First-principles data

GGA-PBEsol run on rhombohedral PdFe(11-20) [R-3m, No. 166], thickness t = 6.7 Å (remark: doubtful: differences from other cells or methods may come from unequal k-meshes, smearings or other settings) finished: largest local magnetic moment (spin contribution) = 3.047 μ_B
GGA-PBEsol run on LuAsO4 [I41/amd], Mo substituting for As, 1 in 8 (remark: doubtful) finished: largest local magnetic moment (spin contribution) = 0.395 μ_B
GGA-PBE run on rhombohedral Co4CaO8 [R-3m, No. 166] finished: largest local magnetic moment (spin contribution) = 0.421 μ_B
DFT-LDA run on alpha-MoCl3 [C2/m, No. 12], two-dimensional structure, 2 layers thick finished: largest local magnetic moment (spin contribution) = 0.000 μ_B
HSE run on hexagonal MnZr6Te2 [P-62m, No. 189] finished: largest local magnetic moment (spin contribution) = 3.215 μ_B
GGA-PBE run on cubic ZnGd(110) [Pm-3m, No. 221], thickness t = 5.1 Å finished: largest local magnetic moment (spin contribution) = 6.937 μ_B
PBEsol+U run on ilmenite TiNiO3(0001) [R-3, No. 148], thickness t = 9.2 Å finished: largest local magnetic moment (spin contribution) = 1.706 μ_B
r2SCAN+D3(BJ) run on perovskite KZnF3 [Pm-3m], neutral K vacancy, 35-atom cell finished: largest local magnetic moment (spin contribution) = 0.064 μ_B
GGA-PBE run on MnFe2Al [Immm], under +0.75% of biaxial strain in the (100) plane ({110} on the underlying cubic axes) finished: largest local magnetic moment (spin contribution) = 2.177 μ_B
rev-vdW-DF2 run on CdCl2-type NiCl2, two-dimensional structure, 1-layer finished: largest local magnetic moment (spin contribution) = 1.424 μ_B
GGA-PBEsol run on rhombohedral TiFe2PbO6 [R3, No. 146] finished: largest local magnetic moment (spin contribution) = 3.635 μ_B
GGA-PBEsol run on inverse spinel Fe2MgO4 [Imma, No. 74] finished: largest local magnetic moment (spin contribution) = 3.681 μ_B; vs experimental value: Fe2MgO4 (spinel, Fd-3m): ordered moment = 3.89 μB (for Fe, Fe3+ on tetrahedral A site, 14 mol% Mg on A sites, neutron diffraction)
GGA-PBEsol run on R-MnO2 (remark: not the ground state) finished: largest local magnetic moment (spin contribution) = 2.755 μ_B; vs experimental value: MnO2 (rutile, P42/mnm): ordered moment = 2.34 μB (for Mn, neutron scattering)
WC run on ThCr2Si2-type Co2SrP2(101) [I4/mmm, No. 139], thickness t = 3.5 Å finished: largest local magnetic moment (spin contribution) = 0.737 μ_B
GGA-PBE run on O3-type CrNaS2(11-20), thickness t = 7.1 Å finished: largest local magnetic moment (spin contribution) = 2.975 μ_B
SCAN run on monoclinic MnMgS2 [Cm, No. 8] (remark: not the ground state) finished: largest local magnetic moment (spin contribution) = 4.424 μ_B
PW91 run on trigonal Ni2MgO3(10-10) [P-3m1, No. 164], thickness t = 10.3 Å finished: largest local magnetic moment (spin contribution) = 1.516 μ_B
r²SCAN run on orthorhombic ZrHf3O8 [Amm2, No. 38], niobium replacing hafnium (site 1 of 2), sublattice concentration 1/6 (remark: doubtful) finished: largest local magnetic moment (spin contribution) = 0.468 μ_B
r²SCAN run on spinel In2MgO4 [Fd-3m, No. 227], neutral indium vacancy, 28-atom simulation cell finished: largest local magnetic moment (spin contribution) = 0.418 μ_B
GGA-PBE run on monoclinic CrCsAs2Te7 [C2, No. 5] (remark: doubtful: the run may have ended in a false, metastable or unconverged electronic or spin state) finished: largest local magnetic moment (spin contribution) = 0.108 μ_B
HSE run on PtNiMn2Cl8, two-dimensional structure (remark: not the ground state) finished: largest local magnetic moment (spin contribution) = 4.397 μ_B
r²SCAN run on LaYAl2O6 [R32], Cd substituting for Al, 1 in 8 (remark: doubtful: the cell's symmetry or starting geometry may have kept it from a lower structure) finished: largest local magnetic moment (spin contribution) = 0.119 μ_B
GGA-PBE run on rhombohedral SnCoO3 [R32, No. 155] finished: largest local magnetic moment (spin contribution) = 2.455 μ_B
r²SCAN run on tetragonal SnGeO4 [I-4m2, No. 119], bismuth replacing tin, sublattice concentration 1/5 finished: largest local magnetic moment (spin contribution) = 0.189 μ_B